DFT results

Calculations on chromous fluoride (CrF2) (space group P2_1/c) with DFT (PBEsol) yield a spin moment of Cr of 2.95 μB. Experimentally, CrF2 (P21/c) has an ordered moment of 3.6 μB (monoclinic distorted rutile, for Cr, neutron powder diffraction).

With MS2, we obtain for YAlO3 (space group Pnma) a volume of 10 Å³ per atom. In the lab, YAlO3 (P63/mmc) shows a volume of 12.34 Å³/atom (diffraction).

Calculations on HgTlCl3 (space group Pnma) with r2SCAN meta-GGA yield a lattice constant a of 9.260 Å, a lattice constant b of 4.381 Å and a lattice constant c of 14.069 Å. Measurements on it find a = 9.16, b = 4.355, c = 14.04 Å (powder X-ray diffraction, on the paper's own axes).

Calculations on tetragonal tricadmium diphosphide (geometry optimized with r2SCAN) with r2SCAN with independent particles and HSE06's gap, where absorption reaches 1 per μm yield a calculated optical gap of 0.73 eV. Measurements on it find a band gap of 0.5 eV (bulk).

With SCAN, we obtain for RhCeAs (space group Pnma) a formation energy of -1.3 eV per atom.

With HSE06+D3, we obtain for half-Heusler LuPtBi (space group F-43m) a lattice constant a of 6.510 Å. As measured, it has a = 6.586 Å (295 K, powder X-ray diffraction refinement).

Calculations on orthorhombic copper metagermanate (space group Pmma) with DFT (PBE) yield a lattice constant a of 9.247 Å, a lattice constant b of 2.986 Å and a lattice constant c of 5.090 Å. Measurements on CuGeO3 (Pmma) find a = 8.5, b = 2.93, c = 4.8 Å (diffraction, on the paper's own axes).

Calculations on Cs2In2Te6O16 (space group P-1) with HSEsol yield a formation energy of -1.3 eV per atom.

Calculations on defect chalcopyrite mercury indium selenide with PBE+D3 yield a formation energy of -0.4 eV per atom.

With MS2, we obtain for C15 Mo2Zr a volume of 18 Å³ per atom. When it is measured, the volume is 17.92 Å³/atom (diffraction).

With HSEsol, we obtain for PbTaSe2 (space group P-6m2) a formation energy of -0.8 eV per atom.

Calculations on titanium(III) nitride (TiN) with r2SCAN+D4 yield an elastic constant C33 of 637 GPa, an elastic constant C44 of 183 GPa and an elastic constant C66 of 183 GPa. In experiments on it, the C44 is 163 GPa (cubic).